First-principles data

Calculations on cubic SrSnO3 with TPSS yield a volume of 14 Å³ per atom. As measured, SrSnO3 (Pnma) has a volume of 13.07 Å³/atom (diffraction).

With PET-MAD-S 1.6 (machine-learned potential), we obtain for Zr5Al2C3 (space group R-3m) (-0.8% biaxial strain in the (11-20) plane) a volume of 16 Å³ per atom.

With PET-OMat-S+D3(BJ) (machine-learned potential), we obtain for ScAl5N6 (space group C2/m) (+1% uniaxial strain along [010]) a volume of 9 Å³ per atom.

Calculations on orthorhombic FeSe (space group Cmme) ((001) plane strained biaxially by -0.75%) with rVV10 yield a volume of 19 Å³ per atom. Experiment gives unstrained FeSe (P4/nmm) a volume of 19.65 Å³/atom (293 K, diffraction).

Calculations on Zn4AlVO8 (space group P2/m) with DFT (PBE) yield a volume of 11 Å³ per atom.

With DFT (PBE), we obtain for FeCoSi4 (space group Imma) a volume of 13 Å³ per atom.

With DFT (PBEsol), we obtain for Tl2BrCl (space group P4/mmm) a volume of 28 Å³ per atom.

Calculations on t-Te with LAK (remark: doubtful: it relaxed to a cell whose proportions differ from the given one's by over 8%) yield a volume of 42 Å³ per atom. In the lab, it shows a volume of 34.00 Å³/atom (diffraction).

With DFT (PBEsol), we obtain for Mg3GeZn2O6 (space group P1) a volume of 12 Å³ per atom.

Calculations on Ti2CoNi3Si6 (space group Amm2) with DFT (PBE) yield a volume of 14 Å³ per atom.

With MS2, we obtain for cubic perovskite PbSnO3 (at 2.5 gigapascals) a volume of 13 Å³ per atom. Experiment gives PbSnO3 (Fd-3m) at ambient pressure a volume of 15.39 Å³/atom (diffraction).

With bond-order (force field), we obtain for CdZnTe2 (space group P3m1) a volume of 31 Å³ per atom.

With DFT (PBE), we obtain for rutile TiO2 a volume of 11 Å³ per atom. In the lab, it shows a volume of 10.38 Å³/atom (diffraction).

With SevenNet-0 (machine-learned potential), we obtain for Ca2SbPO6 (space group Fm-3m) a volume of 12 Å³ per atom.

With PET-OMAD-S (machine-learned potential), we obtain for Ti3Si5C8 (space group P-4) a volume of 11 Å³ per atom.

With DFT (PBEsol), we obtain for Al5P2As2Sb (space group R3m) a volume of 23 Å³ per atom.

Calculations on Fe3S4 (space group Fd-3m) with DFT (PBEsol) yield a volume of 14 Å³ per atom. As measured, Fe3S4 (R-3m) has a volume of 17.13 Å³/atom (diffraction).

Calculations on RuRh (space group C2) ((010) plane strained biaxially by -0.5%) with PET-OMAD-S (machine-learned potential) yield a volume of 13 Å³ per atom.

With SevenNet-0 (machine-learned potential), we obtain for Cd4As2S (space group P3m1) a volume of 31 Å³ per atom.

With DFT (PBEsol), we obtain for L10 NiFe (space group P4/mmm) a volume of 11 Å³ per atom. When it is measured, the volume is 11.49 Å³/atom (diffraction).

With DFT (PBE), we obtain for BaMnSe2 (space group R-3m) (at 6 gigapascals) a volume of 25 Å³ per atom.

Calculations on alpha-V2O5 (space group Pmmn) (-1.5% biaxial strain in the (100) plane) with DFT-LDA (remark: doubtful: it relaxed to a cell whose proportions differ from the given one's by over 8%) yield a volume of 11 Å³ per atom. Measurements on unstrained V2O5 (Pmmn) find a volume of 12.65 Å³/atom (diffraction).

With DFT (PBEsol), we obtain for GeC7 (space group P-43m) a volume of 7 Å³ per atom.

Calculations on PbSi3C2Ge2 (space group P3m1) with DFT-LDA yield a volume of 16 Å³ per atom.